{"formula": "Mg₃Zn₂S₅", "sg": "Immm", "case": "-3% uniaxial deformation along [010]", "xc": "GGA-PBEsol", "volume [Å^3/atom]": 16.5}
{"formula": "sulvanite Cu3NbS4", "sg": "P-43m", "xc": "GGA-PBE", "volume [Å^3/atom]": 21.4, "expt.": "volume = 20.80 Å³/atom (294 K, diffraction)"}
{"formula": "MoCoNi", "sg": "P3m1", "xc": "GGA-PBEsol", "volume [Å^3/atom]": 12.1}
{"formula": "SrV₂F₁₀", "sg": "C2", "xc": "PBE+U", "volume [Å^3/atom]": 17.7}
{"formula": "Hf₃Mo₃C₂N₄", "sg": "P3m1", "case": "+1.5% (112̄0) biaxial strain", "xc": "LDA", "volume [Å^3/atom]": 11.0}
{"formula": "ZrO2", "sg": "Pca21", "case": "+1.6% uniaxial strain along [001]", "xc": "MACE-MPA-0 (machine-learned potential)", "volume [Å^3/atom]": 11.9, "expt.": "unstrained ZrO2 (Pca21): volume = 11.28 Å³/atom (diffraction)"}
{"formula": "Ba2AlTaO6", "sg": "P4/mmm", "xc": "SevenNet-l3i5+D3(BJ) (machine-learned potential)", "volume [Å^3/atom]": 13.0}
{"formula": "HfTaN₂", "sg": "C2", "xc": "r²SCAN", "volume [Å^3/atom]": 11.1}
{"formula": "La₂NiO₄", "sg": "Fmmm", "case": "+2.4% (110) biaxial strain", "xc": "PET-OMat-S (machine-learned potential)", "volume [Å^3/atom]": 14.0, "expt.": "unstrained La2NiO4 (Cmce): volume = 13.44 Å³/atom (diffraction)"}
{"formula": "PbH₄", "sg": "Cmcm", "xc": "GGA-PBEsol", "volume [Å^3/atom]": 11.3}
{"formula": "PbAs₂O₆", "sg": "P3̄1m", "xc": "RPBE", "volume [Å^3/atom]": 13.9}
{"formula": "RuSe₂ (ruthenium diselenide)", "sg": "Pa3̄", "xc": "LDA", "volume [Å^3/atom]": 16.9, "expt.": "volume = 17.41 Å³/atom (diffraction)"}
{"formula": "CsLi₂CuO₂", "sg": "I4/mmm", "xc": "AM05", "volume [Å^3/atom]": 14.4}
{"formula": "Mo₃SnS₈", "sg": "Imm2", "case": "+2.25% (010) biaxial strain", "xc": "PBE+D3(BJ)", "volume [Å^3/atom]": 19.2}
{"formula": "magnesium metagermanate ilmenite", "xc": "rigid-ion Morse (force field)", "volume [Å^3/atom]": 9.9, "expt.": "volume = 9.67 Å³/atom (diffraction)"}
{"formula": "Cu₂TlSe₂", "sg": "I4/mmm", "xc": "LDA", "volume [Å^3/atom]": 19.3}